tetragonal RbMgScN₂ (space group P4̄m2, no. 115) | r2SCAN | me* 0.41 m₀
Nb2TiVO8 (space group Pmmm), +1.5% biaxial strain in the (001) plane | PBEsol | total magnetic moment per atom 0.17 μB/atom
HgZnSeTe (space group R3m) | Stillinger-Weber (force field) | compression modulus 55 GPa
monoclinic Pt₃NiGeSi₃ (space group Pm, no. 6) | revTPSS | mean density of states in a window of roughly ±0.2 eV centred on EF 0.271 states/eV per atom
rhombohedral InGaAl₂O₆ (space group R3, no. 146), -2.4% (0001) biaxial strain | PBE | me* 0.33 m₀
trigonal Sn₄Ge₇Si (space group P3m1, no. 156), +0.75% shear deformation between [0001] and [112̄0] | r2SCAN | average nearest-neighbour interatomic distance 2.525 angstrom | shortest Sn nearest-neighbour distance 2.587 angstrom | longest Sn bond length in the first coordination shell 2.836 angstrom
ThGa (space group Pm-3m) | PBEsol | mean density of states in a window of roughly ±0.2 eV centred on EF 1.267 states/eV per atom | average Fermi velocity 4.416 10⁵ m/s | ΔE (vs. Pnma phase) 172.4 meV per atom
4H-SiC (space group P63mc), started as P63mc | GFN1-xTB (tight binding) | polycrystalline shear modulus in the Voigt-Reuss-Hill approximation 135.0 GPa | E_Hill 331.8 GPa | C11 398.6 GPa | C12 124.5 GPa | C13 83.30 GPa [lab value: Young's modulus = 480 GPa (4H, single crystal, 298 K, p-type layer, doubly-clamped beams, resonant beam frequency), C11 = 502 GPa (hexagonal (4H, 6H), single crystal, one value given for both 4H and 6H), C12 = 95 GPa (hexagonal (4H, 6H), single crystal, one value given for both 4H and 6H), C13 = 52 GPa (4H, 300 K); SiC (phase not stated): shear modulus = 168 GPa (298 K)]
orthorhombic Co₂Pt₃PdSi₃ (space group Amm2, no. 38), +2.25% strain along the [100] axis, no transverse cell relaxation | PBEsol | mean density of states in a window of roughly ±0.2 eV centred on EF 0.709 states/eV per atom | spin polarization ratio near the Fermi energy -70.37 % | maximum atom-resolved spin moment 1.070 μB | strain energy 4.621 meV per atom | axial stress under uniaxial loading (tensile positive) 4.851 GPa
monoclinic In₄PAs₂Sb (space group Cm, no. 8) | PET-MAD-S 1.6+D3(BJ) (machine-learned potential) | formation energy -0.30 eV per atom
orthorhombic Fe₂AlB₂ (space group Cmmm, no. 65) | PBE | a-axis length 2.915 angstrom | b-axis lattice constant 11.02 angstrom | c-axis length 2.853 angstrom | density ρ 5.809 g/cm^3 | average nearest-neighbour interatomic distance 2.011 angstrom | shortest Al nearest-neighbour distance 2.274 angstrom [lab value: a = 2.924, b = 11.033, c = 2.87 Å (polycrystal, on the paper's own axes)]
triclinic GeSc₂Se₂Te₂ (space group P1, no. 1) | PBEsol | relative energy vs. Imm2 ordering 28.73 meV per atom
rhombohedral IrAl₃ (space group R3̄m, no. 166) | PBEsol | mean density of states in a window of roughly ±0.2 eV centred on EF 0.397 states/eV per atom
Ti2GeO6 (space group C2) | SCAN | theoretical energy gap 4.21 eV
rhombohedral MgIrP₂ (space group R3m, no. 160), at 3 GPa | PBE | relative volume change -3.183 %
GeSSe, nanosheet, using the HfSSe cell parameters | optB88-vdW (remark: doubtful) | ionisation energy 6.70 eV